Calculations on Cs2I6MnNi [P-3m1] (uniaxial strain ε = -3.6% along [1-100]) with B3LYP yield a largest on-site spin moment of 4.450 Bohr magnetons. In experiments on BiFeO3 (R3c), the ordered moment is 4.11 μB (rhombohedrally distorted perovskite, single crystal, for Fe). Calculations on rhombohedral BiFeO3 [R3c] with DFT (PBE) yield a largest on-site spin moment of 3.879 Bohr magnetons. With r2SCAN meta-GGA, we obtain for Cr2F18Li6Mn [P-3m1] a largest on-site spin moment of 2.840 Bohr magnetons. With DFT (PBEsol), we obtain for O8Ti3V [C2/m] (+0.75% (100) biaxial strain) a largest on-site spin moment of 0.673 Bohr magnetons, an E_strained − E_unstrained of 1.119 meV atom⁻¹ and a direction-averaged in-plane stress σip (positive for tension) of 2.384 GPa.